Calculated properties

| Formula | Space group | System | measured | Method | Atomic volume [A^3/atom] |
|---|---|---|---|---|---|
| HgZnCd2Mg2Te6 | P1 | C2 ordering, 50% unlike pairs | - | LDA | 31.7 |
| Bi3Sr5 | P6_3/mcm | [11-20] axis strained uniaxially by -0.75% | - | PET-OMat-S (machine-learned potential) | 39.2 |
| AuNi2Ti | Fm-3m | - | - | MACE-MPA-0 (machine-learned potential) | 13.7 |
| ZrHfC2 | R-3m | - | - | PET-OMAD-S (machine-learned potential) | 12.5 |
| BaSrZrTiO6 | Pmmm | - | - | r²SCAN | 13.5 |
| Pt2TaTe6 | C2/m | at a pressure of 1.5 GPa | - | LDA | 24.8 |
| NbBa2CeO6 | P4/mmm | - | - | PBE | 16.2 |
| ZrHfSi2O8 | I-4 | - | - | MACE-MPA-0+D3(BJ) (machine-learned potential) | 9.9 |
| PrBi2O4I | P4/mmm | at 12 GPa | PrBi2O4I (P4/mmm) at ambient pressure: volume 18.94 Å³/atom (diffraction) | PBEsol | 16.2 |
| ZrHfB2 | P4/mmm | - | - | PET-MAD-S 1.6 (machine-learned potential) | 14.4 |
| NaZn2BO3F2 | C2 | at 5 GPa | - | PBEsol | 10.6 |
| B2 RuAl | Pm-3m | - | volume 13.39 Å³/atom (diffraction) | MACE-MPA-0 (machine-learned potential) | 13.6 |
| AlGa2P3 | P3m1 | - | - | GFN1-xTB (tight binding) | 22.1 |
| TaSi4C5 | R3m | - | - | GFN1-xTB (tight binding) | 11.8 |
| Pb3Ge7C2 | Cm | - | - | r²SCAN | 22.8 |
| CoTiSi | Pnma | [010] axis strained uniaxially by +1.5% | - | LDA | 12.4 |
| TiHf2NbO8 | P2 | -1.5% uniaxial strain along [010] | - | MACE-MPA-0 (machine-learned potential) | 13.4 |
| RhSBr | Pmmn | - | - | optB88-vdW | 22.5 |
| K2WAgBr6 | Fm-3m | at 4 GPa | - | vdW-DF-C09 | 26.8 |
| MnScBO4 | Pmc2_1 | - | - | PBE+U | 11.1 |
| GeHfO4 | Cmmm | - | GeHfO4 (I41/a): volume 10.34 Å³/atom (diffraction) | PBEsol | 11.0 |
| Ni3PtSi4 | R3 | (0001) biaxial strain, ε = -4.5% | - | PBE | 12.1 |
| tetragonal RuNb | - | - | volume 15.21 Å³/atom (diffraction) | SevenNet-l3i5 (machine-learned potential) | 16.2 |
| B6N5As | Amm2 | - | - | GFN1-xTB (tight binding) | 9.6 |